Calculated properties

With r2SCAN, we obtain for fcc lanthanum trihydride a formation energy from the elements of -0.68 eV per atom.
With r2SCAN+rVV10, we obtain for RbTl3Br2Cl2 (R-3m) an average volume per atom of 29.8 Å3/atom.
Calculations on K4Li3As7Te7O42 (P3) with a learned potential, quasi-harmonic to first order, on a structure that the potential relaxed and DFT didn't yield a mean linear thermal expansivity at 300 K calculated with a machine-learned force field (MLFF) of 7.8 ppm/K, a MLIP-predicted mean CLTE, 300 K to 1000 K of 9.0 ppm/K, a Grüneisen parameter γ at 300 K (MLIP) of 0.31, a thermal pressure coefficient αK_T at 300 K (MLIP) of 0.64 MPa/K, an a-axis CTE at 300 K (MLIP) of 4.4 ppm/K and a linear thermal expansion coefficient along the b axis at 300 K from a machine-learned potential of 4.4 ppm/K.
Calculations on RbZn3ScS5 (R3m) with DD-r2SCANH with spin-orbit coupling yield a DD-r²SCANH E_g(min. direct) − E_g(fundamental) of 0.73 eV.
Calculations on CaAu2O4 (I41/a) with r2SCAN with spin-orbit coupling yield a r2SCAN spin splitting at the valence band maximum of 0.000 meV, a r2SCAN Rashba coefficient α_R at the valence band maximum of 0.00 eV Å, a r2SCAN spin splitting at the conduction band minimum of 0.000 meV, a Rashba coupling strength α_R at the bottom of the conduction band in r2SCAN of 0.00 eV Å and a valley splitting at the valence band maximum (r2SCAN) of 0.000 meV.
Calculations on UO4H3 (R3m) with the learned potential PET-OMATPES, at its own relaxed structure and not DFT's yield a MLIP-relaxed volume of 9.77 Å3/atom, a MLIP formation energy (MLIP-relaxed structures) of -1.996 eV per atom and a machine-learned force field energy above the hull of competing phases at MLFF-optimised geometries of 136 meV atom⁻¹.
Calculations on Li2BaSrBi2 (P-3m1) with HSE06 yield a calculated direct gap E_g^dir of 1.16 eV.
Calculations on VCrNi2Si2 (P21/m) with r2SCAN yield a bulk modulus B_0 of 175 GPa.
With r2SCAN, we obtain for AuCu3-type LuPt3 a total magnetic moment per atom of 0.00 μ_B/atom.
With r2SCAN, we obtain for Cr5ReSi2 (P-4m2) a total magnetic moment per atom of 0.00 μ_B/atom.
Calculations on RbFe(CO3)2 (R-3) with r2SCAN yield a total magnetic moment per atom of 0.00 μ_B/atom.
Calculations on Y(BH4)3 (yttrium borohydride) (P-43m) with r2SCAN+rVV10 yield a theoretical density of 1.27 g/cc, an energy relative to the most stable decomposition products of 60 meV atom⁻¹ and a cohesive energy of 3.48 eV per atom.
Calculations on CsKCoO3 (Aem2) with r2SCAN+U yield a total magnetic moment per atom of 0.00 μ_B/atom.
Calculations on ordered Rb0.5Li0.5F (Cmce) with PBE yield a theoretical density of 3.24 g/cc, an energy relative to the most stable decomposition products of 2 meV atom⁻¹ and a cohesive energy of 3.97 eV per atom.
With r2SCAN, we obtain for HfMnNi2 (Fm-3m) a maximum local moment m_max of 3.94 μB, a J_s of 1.01 T, a spin polarization ratio at the Fermi energy (absolute value) of 13 % and an energy advantage of parallel spin alignment over the best alternative arrangement of 21 meV per magnetic atom.
With r2SCAN+rVV10, we obtain for MnNiAs (P-62m) a maximum local moment m_max of 3.76 μB, a J_s of 0.00 T, a spin polarization ratio at the Fermi energy (absolute value) of 0.0 % and an energy advantage of parallel spin alignment over the best alternative arrangement of -4.8 meV per magnetic atom.
Calculations on CsV3O8 (cesium trivanadate) (P-3m1) with r2SCAN yield a theoretical density of 3.29 g/cc, an energy relative to the most stable decomposition products of 55 meV atom⁻¹ and a cohesive energy of 5.60 eV per atom.
With HSE06, we obtain for Sc2Sb3Te3Br9 (P31m) a calculated electronic band gap of 2.10 eV.
With r2SCAN+rVV10, we obtain for NbGeSb (P4/nmm) an average volume per atom of 18.9 Å3/atom.
Calculations on NdZn5 (P6/mmm) with r2SCAN yield an average volume per atom of 17.2 Å3/atom. Experimentally, NdZn5 (P6/mmm) has a volume of 17.88 Å³/atom (diffraction).
Calculations on U2AsN2 (P-3m1) with PBE yield an average volume per atom of 17.1 Å3/atom.
With r2SCAN, we obtain for ScMgAl (P-62m) a formation energy from the elements of -0.24 eV per atom.
With r2SCAN, we obtain for LiScMg2 (Fm-3m) an average volume per atom of 22.1 Å3/atom.
Calculations on BeMnSiO4 (Cc) with r2SCAN+U yield an average volume per atom of 10.9 Å3/atom.
With PBE, we obtain for La4MgMn4I (P4/m) a total magnetic moment per atom of 1.15 μ_B/atom.
With r2SCAN+U, we obtain for Rb2NaMnBr6 (I4/m) a theoretical density of 3.81 g/cc and an energy relative to the most stable decomposition products of 40 meV atom⁻¹.
Calculations on griceite (lithium fluoride) with PBE yield a theoretical density of 2.56 g/cc, an energy relative to the most stable decomposition products of 7 meV atom⁻¹ and a cohesive energy of 4.33 eV per atom. Experiment gives LiF (Fm-3m) a density of 2.6 g/cm³ (rock-salt) and a cohesive energy of 4.42 eV per atom (NaCl type).
With r2SCAN, we obtain for YCoGeH2 (P63/mmc) (remark: the magnetic order is undecided) a maximum local moment m_max of 0.23 μB, a J_s of 0.07 T, a spin polarization ratio at the Fermi energy (absolute value) of 27 % and an energy advantage of parallel spin alignment over the best alternative arrangement of 1 meV per magnetic atom.
Calculations on InBr (Cmcm) with r2SCAN yield a theoretical density of 4.97 g/cc, an energy relative to the most stable decomposition products of -25 meV atom⁻¹ and a cohesive energy of 2.63 eV per atom. Measurements on it find a density of 4.96 g/cm³ (orthorhombic).
Calculations on NbVF7 (R3) with r2SCAN+U yield a maximum local moment m_max of 2.20 μB, a J_s of 0.29 T and an energy advantage of parallel spin alignment over the best alternative arrangement of 1 meV per magnetic atom.
With HSE06, we obtain for RbHoS2 (R-3m) (remark: 4f levels left out) a calculated electronic band gap of 3.13 eV.
Calculations on Ta3VC3 (R3m) with r2SCAN yield a formation energy from the elements of -0.66 eV per atom.